DFT results

GLLB-SC predicts that BiSbTe3 (P3m1) has a calculated smallest direct gap of 0.580 eV.

rev-vdW-DF2 predicts that a 2D sheet of ordered SnCdS1.5Te0.5 has a mean distance to the nearest neighbour of 2.698 Å, a height between the outermost atoms of 8.798 Å, a lattice constant a of 4.083 Å, a lattice constant b of 4.100 Å and a mean distance from the Cd site to its first shell of neighbours of 2.821 Å.

rev-vdW-DF2 gives SbCoS3 (P4mm) a volume of 19.2 Å³/atom.

HSE predicts that Zn5Hg2SeTe6 (Imm2) has a calculated smallest direct gap of 1.280 eV.

GGA-PBEsol gives CoRu (Pm-3m) (remark: doubtful; without LO-TO splitting) a top optical phonon of 219 cm-1.

HSE gives Sr2TiPbO6 (Fm-3m) a calculated smallest direct gap of 3.470 eV.

GGA-PBEsol predicts that CoAl3 (Pm-3m) (+3% uniaxial strain along [111]) (remark: doubtful) has a mean transverse strain of -0.825 %.

GGA-PBE predicts that PbAl2HfO6 (Imm2) has a volume of 10.9 Å³/atom.

GGA-PBEsol gives B2NP (P3m1) (-1% uniaxial strain along [1-100]) an energy relative to the unstrained cell of 1.276 meV/atom and a uniaxial stress, positive in tension of -4.659 GPa.

r²SCAN gives Nb3WSe8 (Cmmm) (at 6 GPa) a density of states within about 0.4 eV of the Fermi level of 0.581 states/eV per atom.

PET-OMAD-S (machine-learned potential) predicts that Cs2SnI6 (Fm-3m) (-1% uniaxial strain along [001]) (remark: without LO-TO splitting) has a top optical phonon of 161 cm-1.

r²SCAN gives Hf2ZrO6 (P-3m1) a calculated smallest direct gap of 4.189 eV.

mBJ predicts that Ga2InN3 (R3) (+1.6% uniaxial strain along [0001], other dimensions held) has a mean electron mass of 0.18 m_e.

BLYP predicts that Nb2MoVO8 (Pm) has a density of states within about 0.4 eV of the Fermi level of 0.522 states/eV per atom, a spin polarisation near the Fermi level of 18.87 % and a largest spin moment on one atom of 1.132 μB.

GGA-PBEsol gives RuAl (P-6m2) (on the lattice of CoAl) a lowest optical phonon at the zone centre (negative if imaginary) of 272.7 cm⁻¹.

GGA-PBE predicts that ordered NaBiS1.5Se0.5 (Imm2) (-1.6% uniaxial strain along [001]) has an energy relative to the unstrained cell of 1.315 meV/atom and a uniaxial stress, positive in tension of -1.009 GPa.

rVV10 predicts that a sheet of PbSe (+1% uniaxial strain in its plane, at right angles to a shortest lattice vector, other dimensions held) has an electron affinity of 3.49 eV.

GW (G0W0 from LDA) predicts that HP3-SiS2 has a calculated smallest direct gap of 4.189 eV.

GGA-PBEsol gives Sr2MnS4 (I4/mmm) (+1.2% biaxial strain in the (001) plane) a density of states within about 0.2 eV of the Fermi level of 0.470 states/eV per atom, a spin polarisation near the Fermi level of 30.38 %, a largest spin moment on one atom of 2.992 μB and a mean in-plane stress, positive in tension of 1.234 GPa.

GGA-PBE gives Li2NbSbO6 (R3) (on the lattice of Li2NbBiO6) a calculated band gap of 2.70 eV.

optB88-vdW predicts that Ba2ScNbO6 (P4/mmm) (-2% biaxial strain in the (001) plane) (remark: doubtful) has a mean electron mass of 0.43 m_e.

HSE06@PBE predicts that RbZn2BO3Br2 (R32) has a calculated band gap of 5.31 eV. Experiment gives RbZn2BO3Br2 (R32) an optical gap of 5.79 eV (UV absorption edge).

GGA-PBEsol gives a 2D sheet of ordered NbSe0.5Te1.5 (+0.8% uniaxial strain along a shortest lattice vector) a calculated band gap of 0.00 eV.

GGA-PBEsol gives ordered Ge0.25Si0.75O2 (P312) (P312 order with 38% unlike pairs) an energy of formation of -2.46 eV/atom.

GGA-PBEsol gives ZrO2 (Pca2_1) a lattice constant a of 5.258 Å, a lattice constant b of 5.054 Å, a lattice constant c of 5.073 Å, a density of 6.070 g/cm³ and a mean distance to the nearest neighbour of 2.068 Å. In experiments on it, a = 5.26, b = 5.068, c = 5.077 Å (diffraction, on the paper's own axes). In experiments on ZrO2 (phase not stated), the density is 5.89 g/cm³.

GGA-PBE predicts that Cr3Si-type Nb3Os (-1% uniaxial strain along [001]) has a density of states within about 0.2 eV of the Fermi level of 0.670 states/eV per atom, an energy relative to the unstrained cell of 2.201 meV/atom and a uniaxial stress, positive in tension of -3.763 GPa.

EAM (force field) predicts that W6Mo (Fmmm) (+1.5% uniaxial strain along [010]) has a volume of 16.0 Å³/atom.

MACE-MPA-0 (machine-learned potential) predicts that PdPtNi2O4 (C2/m) (+2.4% biaxial strain in the (100) plane) has a volume of 11.7 Å³/atom.

GGA-PBE gives Y3Sc2InN6 (P3m1) an energy of formation of -1.41 eV/atom.

r²SCAN predicts that NiAuAgPb (R-3m) (at 5 GPa) has a calculated band gap of 0.00 eV.

PW91 predicts that Pb2RuNbO6 (P4/mmm) (on the lattice of Ba2RuNbO6) has a net moment of 0.11 μB/atom.

GGA-PBEsol predicts that ordered PbZr0.5Ti0.5O3 (I4mm) (-1.6% biaxial strain in the (001) plane) has a hole mass (harmonic mean over directions) of 0.482 m_e, an energy relative to the unstrained cell of 4.540 meV/atom and a mean in-plane stress, positive in tension of -3.167 GPa.